DFT results

Q: What does PET-MAD-S 1.6 (machine-learned potential) give for Sc3S4 in #139 (remark: without LO-TO splitting)?
A: The highest zone-center phonon frequency is 321 cm-1.

Task: estimate the DFT (PBEsol) result for Al2GaN3 in P-3m1.
Answer: volume 8.7 Å³/atom

Task: estimate the DFT (PBEsol) result for CdBa2O3 in #15.
Answer: formation energy -2.11 eV/atom

Q: What does DFT (PBEsol) give for Ag2FeVS4 in Amm2 (remark: not the ground state)?
A: The volume is 19.8 Å³/atom.

Task: estimate the r²SCAN+SOC result for Ti4AuSiN2 in P-6m2.
Answer: density of states within about 0.2 eV of the Fermi level 0.431 states/eV per atom

Task: estimate the DFT (PBEsol) result for Hg4CdSeTe4 in #160 (+3% biaxial strain in the (11-20) plane) (remark: without LO-TO splitting).
Answer: highest zone-center phonon frequency 165 cm-1

Q: What does PET-OMat-S (machine-learned potential) give for CuRu2 in #187 (on the lattice of Ru2Rh)?
A: The lowest optical phonon at the zone centre (negative if imaginary) is 54.23 cm⁻¹.

Q: What does MACE-MPA-0 (machine-learned potential) give for NiCo5Nb2 in #65?
A: The formation energy is -0.10 eV/atom.

Task: estimate the TM result for PtAgCu2 in Fm-3m.
Answer: volume 13.5 Å³/atom

Q: What does MVS give for LuWN3 in R3c (remark: doubtful)?
A: The hole mass (harmonic mean over directions) is 0.983 m_e.

Task: estimate the DFT (LDA) result for AuKRbAs in #11.
Answer: volume 28.4 Å³/atom

In experiments on SrTe (Fm-3m), the smallest direct gap is 3.6 eV (optical spectroscopy).
Task: estimate the r²SCANh result for SrTe in F-43m.
Answer: computed smallest direct gap 3.824 eV